First-principles data

PBE0 run on Ag2TaNbO6 (R3, No. 146) finished: computed direct band gap = 4.232 eV
GFN1-xTB (tight binding) run on GaB3N3P (P3m1) (remark: doubtful: it relaxed to a cell whose proportions differ from the given one's by over 8%) finished: volume per atom = 11.2 Å3/atom
DFT-r2SCAN run on AgY2Ge2 (P4/mbm, No. 127), +2% biaxial strain in (100), no Poisson relaxation (remark: doubtful: the average over energy may be far from the value at the Fermi level itself, and can even change the other way) finished: electronic DOS in a window of about ±0.2 eV centered on the Fermi energy = 0.466 states/eV per atom
r2SCAN+rVV10 run on TiSe (P63/mmc, No. 194) finished: electronic DOS in a window of about ±0.2 eV centered on the Fermi energy = 0.607 states/eV per atom
DFT-PBE run on Hf3N2O3 (Cmcm, No. 63), under 8 GPa finished: computed band gap = 3.35 eV
DFT-PBEsol run on LiFeMnO4 (Imma) finished: computed band gap = 0.00 eV
DFT-PBE run on Pt2Bi (P4/nmm, No. 129) finished: lattice parameter along the a axis = 4.016 Å, c = 7.460 Å, volumetric mass density = 16.54 g/cc, average nearest-neighbor distance = 2.830 Å, minimum distance from Pt to its nearest neighbors = 2.791 Å, maximum first-shell Pt–neighbour separation r_max = 2.951 Å
DFT-r2SCAN run on cubic Laves phase YAl2, under 2 GPa finished: lattice parameter along the a axis = 7.792 Å, volumetric mass density = 4.012 g/cc, average nearest-neighbor distance = 2.913 Å, minimum distance from Y to its nearest neighbors = 3.230 Å, maximum first-shell Y–neighbour separation r_max = 3.374 Å, volumetric strain = -2.212 %; vs experiment: YAl2 (Fd-3m) at ambient pressure: a = 7.857 Å, density = 3.933 g/cm³ (X-ray density)